First-principles data

At the r2SCAN level, HfZr2SnO8 [C222] (constrained to the HfZr2TiO8 lattice) shows a calculated minimum direct band gap of 4.919 eV. Experiment gives GaP0.5As0.5 (alloy, F-43m) a smallest direct gap of 2.04 eV (polycrystal, 1e+17 carriers per cm³, 300 K, electroreflectance). According to PBE, CuPt-ordered GaP0.5As0.5 has a calculated minimum direct band gap of 0.718 eV. At the LDA level, ordered CuScS1.5Se0.5 [C2] shows a calculated minimum direct band gap of 1.287 eV. At the vdW-DF-cx level, Ti3Si3N8 [P-6] shows a calculated minimum direct band gap of 2.066 eV. As measured, Ge0.8Si0.2 (hexagonal (lonsdaleite, 2H) random alloy, P63/mmc) has a band gap of 0.57 eV (nanostructure, 4 K, photoluminescence). According to revPBE, ordered Ge0.8Si0.2 [C2/m] (-1.6% equibiaxial strain in (100)) has a calculated minimum direct band gap of 0.536 eV. At the HSE06@PBE level, ordered In0.25Al0.5Ga0.25P0.25As0.75 [Pm] (+0.5% equibiaxial strain in (001)) shows a calculated minimum direct band gap of 1.813 eV. According to GW (G0W0 from PBE), Ga2AlAs3 [Imm2] (+2% biaxial strain in the (001) plane) has a calculated minimum direct band gap of 1.470 eV. At the GW (G0W0 from PBE) level, SnWO5 [Pm] shows a calculated minimum direct band gap of 2.150 eV. According to B3LYP+D3(BJ)-ATM, yttrium orthoaluminate (YAlO3) [R-3c] has a calculated minimum direct band gap of 7.209 eV. According to GLLB-SC, Cs4As3Cl3 [Cm] (+2% equibiaxial strain in (001)) has a calculated minimum direct band gap of 1.211 eV. Experiment gives WSeS (alloy, P63/mmc) an optical gap of 1.77 eV (1 layer, micro-photoluminescence peak). According to revTPSS, WSeS [P-3m1] has a calculated minimum direct band gap of 0.850 eV. At the PBEsol+D3(BJ) level, ordered AgCl0.5I0.5 [R-3m] shows a calculated minimum direct band gap of 0.470 eV. According to r2SCAN, HfSnS4 [I4_1/a] has a calculated minimum direct band gap of 0.786 eV. At the LAK level, TlVC2 [R3m] shows a calculated minimum direct band gap of 1.007 eV. According to LDA (VWN), Sc2GaN3 [P-3m1] (constrained to the Sc2AlN3 lattice) has a calculated minimum direct band gap of 1.813 eV. According to LDA, RbAgO [I4/mmm] (constrained to the CsAgO lattice) has a calculated minimum direct band gap of 1.449 eV. At the HSE06@PBE level, elpasolite dipotassium sodium hexafluoroaluminate (+3% biaxial strain parallel to (110), zero out-of-plane strain) shows a calculated minimum direct band gap of 8.996 eV. At the HSE06@PBE level, ordered Ge2.5Si0.5N4 [I-4] (-4.5% equibiaxial strain in (100)) shows a calculated minimum direct band gap of 3.848 eV. As measured, NaNbO3 (Pbcm) has a smallest direct gap of 4.45 eV (295 K, spectroscopic ellipsometry). At the HSE06 level, sodium niobate (NaNbO3) [R3m] shows a calculated minimum direct band gap of 4.735 eV. At the WC level, TiNiSi [F-43m] shows a calculated minimum direct band gap of 1.286 eV. As measured, Zn3In2S6 (P3m1) has a band gap of 2.8 eV (optical absorption). At the HSE06 level, Zn3In2S6 [P3m1] shows a calculated minimum direct band gap of 0.706 eV. At the LDA+U level, ordered Mg2Ge0.5Sn0.5O4 [P2/m] shows a calculated minimum direct band gap of 2.983 eV. According to GW (G0W0 from PBE), Ge2SbBiS5 [P3m1] has a calculated minimum direct band gap of 0.653 eV. At the HSEsol level, K3Cu3As2 [R-3m] (+3% biaxial strain in the (0001) plane) shows a calculated minimum direct band gap of 2.023 eV. At the HSE06@PBE level, ordered Cd0.5Zn0.5S [P-4m2] (+0.75% equibiaxial strain in (001)) shows a calculated minimum direct band gap of 2.517 eV. In the lab, Li3Sb (Fm-3m) shows a smallest direct gap of 3.1 eV (film, optical). According to HSE06@PBE, hexagonal Li3Sb [P63/mmc] (at 3 GPa) has a calculated minimum direct band gap of 2.513 eV. At the PBEsol level, LaY2LuO6 [Pm] (+6.75% shear strain between [001] and [010]) shows a calculated minimum direct band gap of 4.004 eV. At the SCAN level, Hf4Se7Te [Pm] (+1% biaxial strain in the (001) plane) (remark: doubtful: the gap is so narrow that the bands may be crossed or inverted) shows a calculated minimum direct band gap of 0.092 eV. At the PBE0@PBE level, ordered In0.5Ga0.25Al0.25N [P3m1] shows a calculated minimum direct band gap of 1.939 eV. At the GW (G0W0 from PBE) level, ordered Hf0.25Ti0.25Zr0.5O2 [I-42m] (+2.25% biaxial strain parallel to (001), zero out-of-plane strain) shows a calculated minimum direct band gap of 5.200 eV. At the HSE06 level, ordered Mg0.6Zn0.4O [R-3m] shows a calculated minimum direct band gap of 4.428 eV. At the HSE06@PBE level, Cd2PI [P3m1] shows a calculated minimum direct band gap of 0.807 eV.